Formula	Space group	System	Functional	V/N [Å^3/atom]	expt.
SrAg5	F-43m	at 1.5 GPa	HSE06	21	SrAg5 (P6/mmm) at ambient pressure: volume = 21.47 Å³/atom (diffraction)
tetragonal BaPd2P2	P4/mmm, No. 123	-	LAK	22	-